Computed values

With DFT (r2SCAN), we obtain for hexagonal SrLaNi₁₀ (P6/mmm) a mean atomic volume of 14 Å³ per atom.

Calculations on Ba<sub>3</sub>InO<sub>4</sub>F (No. 215) with hybrid DFT (HSE06) yield a calculated minimum direct energy gap of 4.21 eV.

Calculations on CsK<sub>2</sub> (No. 194) with DFT (r2SCAN) yield a crystallographic density D<sub>x</sub> of 1.26 g/cm3, a formation energy with respect to competing phases of -3 meV per atom, a cohesive energy of 0.80 eV per atom and a density of states at the Fermi level of 0.89 per eV per atom.

Calculations on MnO<sub>2</sub> (No. 166) with DFT (r2SCAN) yield an E<sub>form</sub> of -1.9 eV per atom. When MnO2 (amorphous) is measured, the formation enthalpy is -502.5 kJ/mol (298 K, precipitate).

With DFT (r2SCAN), we obtain for MnU<sub>2</sub>O<sub>2</sub>Te<sub>2</sub> (No. 115) a crystallographic density D<sub>x</sub> of 8.59 g/cm3, a formation energy with respect to competing phases of 14 meV per atom and a cohesive energy of 5.57 eV per atom.

Calculations on BaPtCl6 (P63/m) with r2SCAN+rVV10 yield a mean atomic volume of 27 Å³ per atom.

With r2SCANh, we obtain for Y<sub>4</sub>CdS<sub>7</sub> (No. 8) a mean atomic volume of 23 Å³ per atom.

Calculations on Tm<sub>2</sub>PtZn<sub>3</sub> (No. 166) with DFT (r2SCAN) yield an E<sub>form</sub> of -0.7 eV per atom.

With DFT (r2SCAN), we obtain for NiCoSe<sub>2</sub> (No. 51) an E<sub>form</sub> of -0.3 eV per atom.

Calculations on K<sub>2</sub>CoH<sub>5</sub> (No. 107) with DFT (r2SCAN) yield a crystallographic density D<sub>x</sub> of 1.93 g/cm3 and a cohesive energy of 2.40 eV per atom.

Calculations on ZrCoH<sub>3</sub> (No. 63) with r2SCAN+rVV10 yield an E<sub>form</sub> of -0.5 eV per atom.

With DFT (r2SCAN), we obtain for NaLiThTeO<sub>6</sub> (No. 84) a calculated bandgap of 3.8 eV.

With constrained RPA (on r2SCAN's bands without spin), we obtain for Li<sub>3</sub>CrO<sub>4</sub> (No. 31) (bands: r2scan) a constrained-RPA on-site interaction U for the frontier d manifold of 4.7 eV, an intra-atomic exchange parameter J<sub>cRPA</sub> for the frontier d states of 0.42 eV, a cRPA U/W ratio of the frontier d bands of 15.47 and an interionic electron-transfer cost normalised to the hopping-induced spread of the orbitals of 12.27.

With DFT (r2SCAN), we obtain for TiFe (No. 221) a magnetic moment of 0.0 Bohr magnetons per atom.

Calculations on Gd2Co7-type La<sub>2</sub>Co<sub>7</sub> (double counting: fixed, kelvin: 600) with PBEsol+DMFT at 600 K with a fixed double counting, paramagnetic yield a charge gap of the paramagnetic DMFT solution of 0.0 eV, a correlation-induced mass enhancement calculated with DMFT of 2.1, a Sommerfeld coefficient γ per formula unit from DMFT of 95.9 mJ/(mol K²), a largest screened local moment along one axis from paramagnetic DMFT of 0.8 μ_B and a largest DMFT instantaneous on-site magnetic moment (z component) of 1.60 μ_B.

Calculations on Lu2ZnHfO6 (P21) with r2SCANh yield a calculated minimum direct energy gap of 5.03 eV, a calculated E<sub>g</sub> (with SOC) of 5.00 eV, a crystallographic density D<sub>x</sub> of 9.33 g/cm3 and a formation energy with respect to competing phases of 42 meV per atom.

Calculations on NiTiO3 (R3c) with r2SCAN+rVV10 yield a largest local moment of 1.59 μ_B, a magnetization of 0.00 T and a min(E<sub>non</sub>-FM) − E<sub>FM</sub> of -14 meV per magnetic atom. When NiTiO3 (ilmenite, R-3) is measured, the ordered moment is 2.25 μB (for Ni). When NiTiO3 (R-3) is measured, the saturation moment per atom is 0.446 μB (in a saturating field, 1.5 K, pulsed-field magnetisation).

With DFT (r2SCAN), we obtain for ZrMnFeIr<sub>5</sub> (No. 107) an E<sub>form</sub> of -0.5 eV per atom.

With r2SCAN+rVV10, we obtain for vacancy-ordered double perovskite Cs<sub>2</sub>ZrI<sub>6</sub> a crystallographic density D<sub>x</sub> of 4.73 g/cm3, a formation energy with respect to competing phases of -82 meV per atom and a cohesive energy of 3.26 eV per atom.

With r2SCAN+rVV10, we obtain for CsY2AsS2 (P-3m1) a mean atomic volume of 27 Å³ per atom.

Calculations on NaLuSi2O4(OH)4 (P21) with r2SCAN+rVV10 yield an E<sub>form</sub> of -2.4 eV per atom.

Calculations on Sr<sub>2</sub>AgZn<sub>2</sub>P<sub>3</sub> (No. 164) with DFT (r2SCAN) yield an E<sub>form</sub> of -0.8 eV per atom.

Calculations on Na3YO3 (Pm-3m) with DFT (r2SCAN) yield a magnetic moment of 0.0 Bohr magnetons per atom.

With PBE0, we obtain for YO(OH) (No. 11) a calculated bandgap of 6.5 eV.